PET-MAD-S 1.6+D3(BJ) (machine-learned potential) predicts that YSc₂N₃ [P3̄m1] has an elastic constant C44 of 154.1 GPa, a Poisson's ratio (Hill average) of 0.169, a longitudinal speed of sound in a polycrystal of 8.671 km/s, a transverse speed of sound in a polycrystal of 5.471 km/s and an elastic Debye temperature of 778.0 K.

DFT-PBE predicts that B2 NiAl [Pm3̄m] has an elastic constant C44 of 117.7 GPa, a Poisson's ratio (Hill average) of 0.301, a longitudinal speed of sound in a polycrystal of 6.604 km/s, a transverse speed of sound in a polycrystal of 3.523 km/s and an elastic Debye temperature of 510.2 K. In the lab, it shows a C44 of 113 GPa (β2 (CsCl type), single crystal, 298 K) and a Poisson's ratio of 0.307.

PET-OMat-S (machine-learned potential) predicts that CuGaS₂ [P4/mmm] has an elastic constant C44 of 42.70 GPa, a Poisson's ratio (Hill average) of 0.295, a longitudinal speed of sound in a polycrystal of 5.237 km/s, a transverse speed of sound in a polycrystal of 2.825 km/s and an elastic Debye temperature of 372.7 K. In experiments on CuGaS2 (I-42d), the Debye temperature is 356 K (T to 0 K limit).

SevenNet-0 (machine-learned potential) gives In₂Al₂As₃Bi [R3m] an elastic constant C44 of 14.90 GPa, a Poisson's ratio (Hill average) of 0.349, a longitudinal speed of sound in a polycrystal of 3.590 km/s, a transverse speed of sound in a polycrystal of 1.731 km/s and an elastic Debye temperature of 190.0 K.

GFN1-xTB (tight binding) gives Co₃PtSi₄ [R3] an elastic constant C44 of 57.67 GPa, a Poisson's ratio (Hill average) of 0.345, a longitudinal speed of sound in a polycrystal of 5.172 km/s, a transverse speed of sound in a polycrystal of 2.513 km/s and an elastic Debye temperature of 361.6 K.

PET-OMat-S+D3(BJ) (machine-learned potential) gives Mg₂PBr [R3m] (in the Mg₂PI lattice) an elastic constant C44 of 4.27 GPa, a Poisson's ratio (Hill average) of 0.254, a longitudinal speed of sound in a polycrystal of 3.107 km/s, a transverse speed of sound in a polycrystal of 1.785 km/s and an elastic Debye temperature of 192.3 K.

MACE-MPA-0 (machine-learned potential) predicts that Cu₄Al₃GaO₈ [P3̄m1] has an elastic constant C44 of 36.30 GPa.

DFT (LDA) predicts that body-centered cubic Mo has an elastic constant C44 of 112.2 GPa, a Poisson's ratio (Hill average) of 0.304, a longitudinal speed of sound in a polycrystal of 6.662 km/s, a transverse speed of sound in a polycrystal of 3.537 km/s and an elastic Debye temperature of 476.6 K. In the lab, it shows a C44 of 111 GPa (single crystal, 298 K), a Poisson's ratio of 0.32 (bcc, 298 K), a longitudinal speed of sound of 6286 m/s, a transverse speed of sound of 3505 m/s (293 K) and a Debye temperature of 380 K (approximate value).

AM05 predicts that face-centered cubic Pd has an elastic constant C44 of 81.26 GPa, a Poisson's ratio (Hill average) of 0.377, a longitudinal speed of sound in a polycrystal of 4.810 km/s, a transverse speed of sound in a polycrystal of 2.138 km/s and an elastic Debye temperature of 294.2 K. In the lab, it shows a C44 of 71.7 GPa (fcc, 298 K), a Poisson's ratio of 0.39 (polycrystal, 295 K), a longitudinal speed of sound of 4.68 km/s, a transverse speed of sound of 2.005 km/s (cubic, 0 K) and a Debye temperature of 274 K (low-temperature value).

DFT (LDA) gives InGaSe₂ [R3m] an elastic constant C44 of 10.93 GPa.

rigid-ion Morse (force field) predicts that Sr3ZrTi2O9 [P-3m1] has an elastic constant C44 of 88.13 GPa.

MACE-MPA-0 (machine-learned potential) gives RuCoVSi6 [I4mm] an elastic constant C44 of 102.9 GPa.

EAM (force field) gives Fe2CoPt5 [P4/mmm] an elastic constant C44 of 96.93 GPa.

DFT-PBEsol gives trigonal Te [P3121] (remark: doubtful) an elastic constant C44 of 45.70 GPa, a Poisson's ratio (Hill average) of 0.237, a longitudinal speed of sound in a polycrystal of 3.202 km/s, a transverse speed of sound in a polycrystal of 1.881 km/s and an elastic Debye temperature of 195.4 K. When it is measured, the C44 is 30.94 GPa (trigonal, single crystal, 298 K), the Poisson's ratio is 0.33 (hexagonal), the longitudinal speed of sound is 2610 m/s (hexagonal, 293 K), the transverse speed of sound is 1.41 km/s (polycrystal, 98% dense, ultrasonic pulse-echo) and the Debye temperature is 153 K (low temperature limit).

PET-OMat-S (machine-learned potential) gives PbMgSeTe [R3m] an elastic constant C44 of 26.60 GPa, a Poisson's ratio (Hill average) of 0.275, a longitudinal speed of sound in a polycrystal of 3.411 km/s, a transverse speed of sound in a polycrystal of 1.900 km/s and an elastic Debye temperature of 207.0 K.

MACE-MPA-0 (machine-learned potential) predicts that CaZnO₂ [P3m1] has an elastic constant C44 of 23.74 GPa, a Poisson's ratio (Hill average) of 0.380, a longitudinal speed of sound in a polycrystal of 5.671 km/s, a transverse speed of sound in a polycrystal of 2.498 km/s and an elastic Debye temperature of 338.9 K.